Calculations on tetragonal Ir1 Ru1 Ti1 W1 (space group P4mm) with PBEsol yield an elastic tensor component C13 of 221.9 GPa, an elastic tensor component C33 of 303.9 GPa, an elastic tensor component C44 of 93.00 GPa, a free-carrier plasma energy averaged over all directions of 4.416 eV, a Drude plasma frequency for light polarized in the basal plane of 5.020 eV and a Drude ħω_p (c-axis component) of 2.849 eV. Calculations on tetragonal Nb1 Ru2 (space group I4/mmm) with PBEsol yield an elastic tensor component C13 of 188.3 GPa, an elastic tensor component C33 of 402.9 GPa, an elastic tensor component C44 of 48.65 GPa, a free-carrier plasma energy averaged over all directions of 5.916 eV, a Drude plasma frequency for light polarized in the basal plane of 6.695 eV and a Drude ħω_p (c-axis component) of 3.918 eV. Measurements on Sc (P63/mmc) at ambient pressure find a C13 of 29.4 GPa (295 K, measured values compiled by Hearmon), a C33 of 106.2 GPa (single crystal, 300 K), a C44 of 27.7 GPa (295 K, measured values compiled by Hearmon), a longitudinal speed of sound of 5.57 km/s (polycrystal, transducer transit time) and a transverse speed of sound of 3.07 km/s. Measurements on Sc (α, P63/mmc) at ambient pressure find a Poisson's ratio of 0.28. With PBEsol, we obtain for hcp Sc (space group P6_3/mmc) (at 4 GPa) an elastic tensor component C13 of 39.88 GPa, an elastic tensor component C33 of 123.7 GPa, an elastic tensor component C44 of 35.99 GPa, a ν_VRH of 0.270, a longitudinal sound speed in the polycrystalline material of 6.011 km s⁻¹ and an aggregate shear-wave velocity VS of 3.375 km s⁻¹. With PBEsol, we obtain for InBPSb (space group R3m) (+3% biaxial strain in the (0001) plane) an elastic tensor component C13 of 28.90 GPa, an elastic tensor component C33 of 163.6 GPa, an elastic tensor component C44 of 36.95 GPa, an energy difference ΔE with respect to the unstrained lattice of 18.35 meV/atom, an average in-plane stress (σxx + σyy)/2 (tensile > 0) of 4.467 GPa and a ν_VRH of 0.220. With PBEsol, we obtain for tetragonal Be1 Li1 P1 S4 (space group I-4) an elastic tensor component C13 of 31.80 GPa, an elastic tensor component C33 of 50.59 GPa, an elastic tensor component C44 of 30.02 GPa, a ν_VRH of 0.275, a longitudinal sound speed in the polycrystalline material of 5.378 km s⁻¹ and an aggregate shear-wave velocity VS of 2.995 km s⁻¹. With PBEsol, we obtain for tetragonal Al2 Cu1 Ir1 (space group P4/mmm) an elastic tensor component C13 of 152.6 GPa, an elastic tensor component C33 of 219.6 GPa, an elastic tensor component C44 of 118.8 GPa, a ν_VRH of 0.302, a longitudinal sound speed in the polycrystalline material of 5.455 km s⁻¹ and an aggregate shear-wave velocity VS of 2.906 km s⁻¹. Measurements on AlN (P63mc) at ambient pressure find a C13 of 98.9 GPa (single crystal, 300 K), a Poisson's ratio of 0.25 (ceramic, 298 K), a longitudinal speed of sound of 10.92 km/s (single crystal, average of measured single-crystal elastic constants) and a transverse speed of sound of 6.396 km/s (single crystal, average of measured single-crystal elastic constants). Measurements on AlN (wurtzite, P63mc) at ambient pressure find a C33 of 387.6 GPa and a C44 of 124 GPa. With PBEsol, we obtain for wurtzite AlN (space group P6_3mc) (at 1.5 GPa) an elastic tensor component C13 of 113.0 GPa, an elastic tensor component C33 of 361.9 GPa, an elastic tensor component C44 of 111.2 GPa, a ν_VRH of 0.259, a longitudinal sound speed in the polycrystalline material of 10.59 km s⁻¹ and an aggregate shear-wave velocity VS of 6.042 km s⁻¹. Calculations on rhombohedral N2 V1 Zr1 (space group R-3m) with PBEsol yield an elastic tensor component C13 of 208.6 GPa, an elastic tensor component C33 of 468.5 GPa, an elastic tensor component C44 of 208.9 GPa, a ν_VRH of 0.260, a longitudinal sound speed in the polycrystalline material of 8.540 km s⁻¹ and an aggregate shear-wave velocity VS of 4.862 km s⁻¹. Calculations on NiAs-type NiS with PBEsol yield an elastic tensor component C13 of 116.9 GPa, an elastic tensor component C33 of 245.1 GPa, an elastic tensor component C44 of 10.42 GPa, a free-carrier plasma energy averaged over all directions of 4.645 eV, a Drude plasma frequency for light polarized in the basal plane of 4.013 eV and a Drude ħω_p (c-axis component) of 5.704 eV. With PBEsol, we obtain for trigonal Mo1 Nb1 Si1 (space group P3m1) an elastic tensor component C13 of 176.8 GPa, an elastic tensor component C33 of 258.9 GPa, an elastic tensor component C44 of 63.18 GPa, a free-carrier plasma energy averaged over all directions of 5.987 eV, a Drude plasma frequency for light polarized in the basal plane of 6.059 eV and a Drude ħω_p (c-axis component) of 5.840 eV. With r²SCAN, we obtain for trigonal C1 Ti1 W1 (space group P3m1) an elastic tensor component C13 of 131.1 GPa, an elastic tensor component C33 of 498.9 GPa, an elastic tensor component C44 of 111.7 GPa, a free-carrier plasma energy averaged over all directions of 1.561 eV, a Drude plasma frequency for light polarized in the basal plane of 1.498 eV and a Drude ħω_p (c-axis component) of 1.680 eV. With PBEsol, we obtain for trigonal N1 Ta1 V1 (space group P3m1) an elastic tensor component C13 of 178.0 GPa, an elastic tensor component C33 of 458.4 GPa, an elastic tensor component C44 of 115.2 GPa, a free-carrier plasma energy averaged over all directions of 5.105 eV, a Drude plasma frequency for light polarized in the basal plane of 4.931 eV and a Drude ħω_p (c-axis component) of 5.436 eV. Calculations on BeHgS2 (space group P3m1) with PBEsol yield an elastic tensor component C13 of 50.15 GPa, an elastic tensor component C33 of 182.9 GPa, an elastic tensor component C44 of 28.54 GPa, a ν_VRH of 0.316, a longitudinal sound speed in the polycrystalline material of 4.291 km s⁻¹ and an aggregate shear-wave velocity VS of 2.227 km s⁻¹. With PW91, we obtain for tetragonal Ga1 N2 Y1 (space group P-4m2) an elastic tensor component C13 of 104.5 GPa, an elastic tensor component C33 of 157.1 GPa, an elastic tensor component C44 of 36.35 GPa, a ν_VRH of 0.365, a longitudinal sound speed in the polycrystalline material of 5.775 km s⁻¹ and an aggregate shear-wave velocity VS of 2.664 km s⁻¹. With LDA, we obtain for tetragonal Al1 Ga2 N1 P2 (space group I-4m2) an elastic tensor component C13 of 88.91 GPa, an elastic tensor component C33 of 164.2 GPa, an elastic tensor component C44 of 69.31 GPa, a ν_VRH of 0.287, an empirical Vickers hardness estimate of 8.676 GPa and a longitudinal sound speed in the polycrystalline material of 6.938 km s⁻¹. With PBEsol, we obtain for trigonal B2 Ga1 N2 P1 (space group P3m1) an elastic tensor component C13 of 78.23 GPa, an elastic tensor component C33 of 544.7 GPa, an elastic tensor component C44 of 108.4 GPa, a ν_VRH of 0.272, an empirical Vickers hardness estimate of 16.23 GPa and a longitudinal sound speed in the polycrystalline material of 8.940 km s⁻¹. With PBEsol, we obtain for hexagonal Nb1 P1 (space group P-6m2) an elastic tensor component C13 of 157.7 GPa, an elastic tensor component C33 of 413.9 GPa, an elastic tensor component C44 of 199.6 GPa, a ν_VRH of 0.249, a longitudinal sound speed in the polycrystalline material of 7.386 km s⁻¹ and an aggregate shear-wave velocity VS of 4.271 km s⁻¹. Calculations on RuCoGa2 (space group P4/mmm) with PBEsol yield an elastic tensor component C13 of 164.0 GPa, an elastic tensor component C33 of 323.2 GPa, an elastic tensor component C44 of 115.1 GPa, a ν_VRH of 0.300, a longitudinal sound speed in the polycrystalline material of 5.865 km s⁻¹ and an aggregate shear-wave velocity VS of 3.133 km s⁻¹. With PBEsol, we obtain for trigonal Pt1 Te2 (space group P-3m1) an elastic tensor component C13 of 41.29 GPa, an elastic tensor component C33 of 67.29 GPa, an elastic tensor component C44 of 39.25 GPa, a ν_VRH of 0.256, a longitudinal sound speed in the polycrystalline material of 3.417 km s⁻¹ and an aggregate shear-wave velocity VS of 1.958 km s⁻¹. With PBEsol, we obtain for trigonal Hf1 Si1 W1 (space group P3m1) an elastic tensor component C13 of 147.7 GPa, an elastic tensor component C33 of 257.2 GPa, an elastic tensor component C44 of 87.46 GPa, a free-carrier plasma energy averaged over all directions of 3.514 eV, a Drude plasma frequency for light polarized in the basal plane of 3.767 eV and a Drude ħω_p (c-axis component) of 2.943 eV. With PBEsol, we obtain for AlB2-type TaB2 (space group P6/mmm) an elastic tensor component C13 of 210.6 GPa, an elastic tensor component C33 of 487.7 GPa, an elastic tensor component C44 of 230.2 GPa, a ν_VRH of 0.226, a longitudinal sound speed in the polycrystalline material of 6.993 km s⁻¹ and an aggregate shear-wave velocity VS of 4.160 km s⁻¹. With PBEsol, we obtain for L11 PtCu (space group R-3m) an elastic tensor component C13 of 144.2 GPa, an elastic tensor component C33 of 361.8 GPa, an elastic tensor component C44 of 62.16 GPa, a ν_VRH of 0.328, a longitudinal sound speed in the polycrystalline material of 4.674 km s⁻¹ and an aggregate shear-wave velocity VS of 2.367 km s⁻¹. Calculations on hexagonal Cd1 Si1 Sr1 (space group P-6m2) with r²SCAN yield an elastic tensor component C13 of 18.79 GPa, an elastic tensor component C33 of 68.10 GPa, an elastic tensor component C44 of 23.91 GPa, a free-carrier plasma energy averaged over all directions of 2.797 eV, a Drude plasma frequency for light polarized in the basal plane of 3.099 eV and a Drude ħω_p (c-axis component) of 2.063 eV. With vdW-DF-C09, we obtain for hexagonal La1 O3 Sc1 (space group P-6m2) an elastic tensor component C13 of 49.17 GPa, an elastic tensor component C33 of 346.5 GPa, an elastic tensor component C44 of 22.57 GPa, a ν_VRH of 0.361, a longitudinal sound speed in the polycrystalline material of 6.226 km s⁻¹ and an aggregate shear-wave velocity VS of 2.902 km s⁻¹. When Hf (P63/mmc) is measured, the C13 is 66 GPa (hexagonal, single crystal, 298 K), the C33 is 203.5 GPa (hcp, single crystal, 73 K, contains 4.1 mass% Zr), the C44 is 55.7 GPa (hexagonal, single crystal, 293 K), the Poisson's ratio is 0.289 (hcp), the longitudinal speed of sound is 3840 m/s, or 3.84 km/s (polycrystal) and the transverse speed of sound is 2000 m/s (hcp). Calculations on α-Hf with PBEsol yield an elastic tensor component C13 of 73.70 GPa, an elastic tensor component C33 of 205.1 GPa, an elastic tensor component C44 of 52.27 GPa, a ν_VRH of 0.290, a longitudinal sound speed in the polycrystalline material of 3.716 km s⁻¹ and an aggregate shear-wave velocity VS of 2.021 km s⁻¹. With PBE, we obtain for trigonal Al3 As1 P2 (space group P3m1) an elastic tensor component C13 of 39.08 GPa, an elastic tensor component C33 of 153.6 GPa, an elastic tensor component C44 of 39.12 GPa, a ν_VRH of 0.259, an empirical Vickers hardness estimate of 6.690 GPa and a longitudinal sound speed in the polycrystalline material of 7.017 km s⁻¹. Calculations on rhombohedral F3 Ir1 (space group R-3c) with PBEsol yield an elastic tensor component C13 of 57.38 GPa, an elastic tensor component C33 of 97.70 GPa, an elastic tensor component C44 of 54.55 GPa, a ν_VRH of 0.303, a longitudinal sound speed in the polycrystalline material of 3.477 km s⁻¹ and an aggregate shear-wave velocity VS of 1.849 km s⁻¹. Experimentally, C1 Nb1 (fcc, Fm-3m) has a Poisson's ratio of 0.21. Calculations on hexagonal C1 Nb1 (space group P-6m2) with PBEsol yield an elastic tensor component C13 of 145.3 GPa, an elastic tensor component C33 of 719.8 GPa, an elastic tensor component C44 of 46.28 GPa, a ν_VRH of 0.336, a longitudinal sound speed in the polycrystalline material of 7.467 km s⁻¹ and an aggregate shear-wave velocity VS of 3.709 km s⁻¹. With PBEsol, we obtain for tetragonal Al1 Ga2 P2 Sb1 (space group I-4m2) an elastic tensor component C13 of 52.66 GPa, an elastic tensor component C33 of 107.0 GPa, an elastic tensor component C44 of 50.09 GPa, a ν_VRH of 0.261, an empirical Vickers hardness estimate of 6.188 GPa and a longitudinal sound speed in the polycrystalline material of 5.461 km s⁻¹. With r²SCAN, we obtain for IrCu (space group P4/mmm) an elastic tensor component C13 of 220.1 GPa, an elastic tensor component C33 of 257.8 GPa, an elastic tensor component C44 of 114.5 GPa, a ν_VRH of 0.359, a longitudinal sound speed in the polycrystalline material of 4.675 km s⁻¹ and an aggregate shear-wave velocity VS of 2.193 km s⁻¹. With PBEsol, we obtain for Mo2CGe (space group P-6m2) an elastic tensor component C13 of 181.2 GPa, an elastic tensor component C33 of 494.4 GPa, an elastic tensor component C44 of 202.1 GPa, a free-carrier plasma energy averaged over all directions of 4.117 eV, a Drude plasma frequency for light polarized in the basal plane of 3.608 eV and a Drude ħω_p (c-axis component) of 4.980 eV. With PBEsol, we obtain for tetragonal In1 K1 Se2 (space group I4/mcm) an elastic tensor component C13 of 8.62 GPa, an elastic tensor component C33 of 75.70 GPa, an elastic tensor component C44 of 10.12 GPa, a ν_VRH of 0.254, a longitudinal sound speed in the polycrystalline material of 2.983 km s⁻¹ and an aggregate shear-wave velocity VS of 1.714 km s⁻¹.